Compound & Space group & Functional & Remark & Total magnetic moment per atom [μB/atom] & measured \\
\hline
FeTiTe & F-43m & r2SCAN+rVV10 & - & 0.00 & - \\
ordered Hf$_{0.75}$Ti$_{0.25}$O$_{2}$ & No. 2 & DFT-r2SCAN & - & 0.00 & - \\
Al$_{2}$Mg$_{3}$N$_{4}$ & No. 15 & DFT-r2SCAN & - & 0.00 & - \\
Ni$_{7}$Fe$_{5}$ & No. 123 & DFT-r2SCAN & - & 1.61 & - \\
CuCa$_{5}$O$_{6}$ & No. 12 & r2SCAN+U & - & 0.00 & - \\
Pd$_{4}$Ge & No. 2 & DFT-r2SCAN & - & 0.00 & - \\
zinc arsenate (Zn$_{3}$(AsO$_{4}$)$_{2}$) & No. 14 & r2SCAN+rVV10 & - & 0.00 & - \\
TiSc$_{2}$O$_{5}$ & No. 38 & DFT-r2SCAN & - & 0.00 & - \\
β-gallium(III) selenide & No. 9 & DFT-HSE06 & - & 0.00 & - \\
pyrite-type GeN2 & Pa-3 & DFT-r2SCAN & - & 0.00 & - \\
Bi$_{2}$NdO$_{4}$Cl & No. 123 & DFT-r2SCAN & 4f moments left out & 0.00 & - \\
CdZnSn2As4 & I-4 & HSE06+D3 & - & 0.00 & - \\
Cu$_{2}$CaO$_{2}$ & No. 141 & r2SCAN+U+rVV10 & - & 0.00 & - \\
SrAs$_{2}$S$_{4}$ & No. 1 & r2SCAN+rVV10 & - & 0.00 & - \\
RbRhPb4 & I4/mcm & DFT-r2SCAN & - & 0.00 & - \\
Ga$_{2}$AgNaO$_{4}$ & No. 4 & DFT-r2SCAN & - & 0.00 & - \\
Nb$_{3}$InO$_{9}$ & No. 7 & r2SCAN+rVV10 & - & 0.00 & - \\
IrBa$_{3}$O$_{6}$ & No. 12 & DFT-r2SCAN & - & 0.00 & - \\
Ni3(PO4)(P2O7) & P21/c & DFT-HSE06 & the magnetic order is undecided & 0.00 & - \\
Cu$_{2}$PbTe$_{2}$S & No. 44 & DFT-r2SCAN & - & 0.00 & - \\
IrFe$_{2}$ & No. 139 & DFT-r2SCAN & - & 2.31 & - \\
Mn$_{6}$MgGe$_{6}$ & No. 65 & DFT-r2SCAN & the magnetic order is undecided & 0.00 & Mn6MgGe6 (P6/mmm): saturation moment per atom = 0.9385 μB (polycrystal, in a saturating field, 5 K, magnetisation at 9 T) \\
MoMgN$_{2}$ & No. 194 & DFT-HSE06 & - & 0.00 & - \\
LaAl$_{3}$B$_{4}$O$_{12}$ & No. 155 & r2SCAN+U & - & 0.00 & - \\
MgZnS2 & Pna21 & DFT-HSE06 & - & 0.00 & - \\
BeCsF$_{3}$ & No. 62 & r2SCAN+rVV10 & - & 0.00 & - \\
cubic nickel oxide & - & r2SCAN+rVV10 & - & 0.00 & - \\
ordered Sr$_{0.2}$Ca$_{0.8}$O & No. 12 & DFT-HSE06 & - & 0.00 & - \\
Ga$_{4}$HfC$_{4}$ & No. 164 & DFT-r2SCAN & - & 0.00 & - \\
TaCoCa$_{2}$O$_{6}$ & No. 11 & DFT-PBEsol & - & 0.00 & - \\
CuZn2GaTe4 & I-42m & HSEsol & - & 0.00 & - \\
Nb$_{2}$CuCS$_{2}$ & No. 156 & DFT-r2SCAN & - & 0.00 & - \\